DFT results

HSE06 predicts that monoclinic ordered WS1.5Se0.5 (P2/m, monoclinic) has a computed lowest direct band-gap energy E_dir of 1.872 eV. MACE-MPA-0 (machine-learned potential) gives a neutral As-on-Ge antisite (site 2 of 2) in trigonal Ge3As4 (P31c, trigonal) (supercell of 28 atoms, under germanium-rich conditions) a ΔEf of 0.14 eV. r2SCAN gives a neutral Nb vacancy in ferroelectric lithium niobate (R3c, rhombohedral) (40-atom simulation cell) a computed largest energy gap near the Fermi level of 1.717 eV and a computed gap between the highest occupied and lowest unoccupied levels of 0.000 eV. In the lab, undoped LiNbO3 (R3c) shows an optical gap of 3.8 eV (optical absorption). PET-OMat-S (machine-learned potential) predicts that orthorhombic CoCu (Pmmn, orthorhombic) has an E_form of 0.11 eV atom⁻¹. PBE gives the (010) surface of SiGe (Ama2) (5.5 Å film, hydrogen-capped) an EA of 3.29 eV. PET-OMat-S (machine-learned potential) predicts that rhombohedral gallium(III) sulfide (R-3, rhombohedral) has a mean atomic volume of 19.5 Å^3/atom. As measured, Ga2S3 (Cc) has a volume of 21.34 Å³/atom (294 K, diffraction). PBEsol predicts that zinc-blende GaBi (F-43m) has an E_form of 0.05 eV atom⁻¹. HSE06 gives a (100)-oriented slab of ordered Zr0.5Ti0.5O2 (~8 Å thick) an ionization potential of 7.85 eV. PET-OMAD-S (machine-learned potential) predicts that the (001) surface of SnTe2 (Pa-3) (11.2 Å film) has an E_surf of 0.13 J m-2. PBEsol predicts that the (11-20) surface of CdMnTe2 (P-3m1) (8.1 Å film) has a computed electronic band gap of 0.00 eV. In the lab, bulk CdMnTe2 (alloy, F-43m) shows a band gap of 2.2 eV (293 K, optical absorption edge). PW91 predicts that the (110) face of tetragonal YSc4N5 (I4/mmm, tetragonal) (4.6 Å thick film) has an EA of 2.49 eV. rSCAN gives the (11-20) face of trigonal ordered Ga0.5Al0.5P (P3m1, trigonal) (7.7 Å thick film) (remark: doubtful: it includes the strain energy of another functional's geometry) an E_surf of 0.86 J m-2. r2SCAN gives a neutral H interstitial in NiCO3 (R-3c) (40-atom cell, from the pure elements) (remark: doubtful: it includes the strain energy of another functional's geometry) a ΔEf of 2.48 eV. PBEsol predicts that a neutral Ge-on-Hf antisite (site 1 of 2) in GeHf3O8 (P-4m2) (24-atom cell) has an avg. 1NN radial relaxation around the defect (+ outward, − inward) of -0.165 Å and a max. displacement of host atoms of 0.166 Å. r2SCAN gives a neutral I vacancy in Y3C2I (P-3m1) (24-atom cell, from the pure elements) a ΔEf of 3.24 eV. PBE predicts that a Sc dopant on an Y site in tetragonal La3YAs4 (I4/mmm, tetragonal) (1/4 substitution) has an energy of substitution of 0.90 eV. PBE gives the (100) face of tetragonal TiVO4 (I-4m2, tetragonal) (3.8 Å thick film) an E_surf of 0.40 J m-2. PBE predicts that the (010) surface of Sc2TaNbO8 (Cmmm) (6.9 Å film) has an EA of 3.98 eV. PBE gives the (100) face of tetragonal ordered Cs0.5Rb0.5 (P4/mmm, tetragonal) (17.4 Å thick film) (remark: doubtful) a N(E) within ~0.2 eV of EF of 1.107 states/eV per atom. PET-OMAD-S (machine-learned potential) gives B1 rubidium hydride a mean atomic volume of 26.1 Å^3/atom. As measured, it has a volume of 27.35 Å³/atom (298 K, diffraction). PBEsol gives Fe substituting for Mn in PtMn (P4/mmm) (1 in 16) a N(E) within ~0.4 eV of EF of 0.607 states/eV per atom, a spin polarization ratio near the Fermi energy of 7.51 %, a net μ_spin per cell of 0.353 μB and a maximum spin magnetic moment on a single atom of 3.444 μB. PBEsol gives a neutral Se vacancy (next to 4 Cd) in monoclinic MgCd4Se3Te2 (Cm, monoclinic) (30 atoms per supercell, pure elements as reference) a ΔEf of 2.68 eV. MACE-MPA-0 (machine-learned potential) predicts that monoclinic SnSiGe2O8 (C2, monoclinic) has a B0 of 16 GPa. PBE predicts that the (10-10) face of trigonal Ba2TiNbS6 (P-3m1, trigonal) (17.5 Å thick film) has a N(E) within ~0.2 eV of EF of 0.107 states/eV per atom.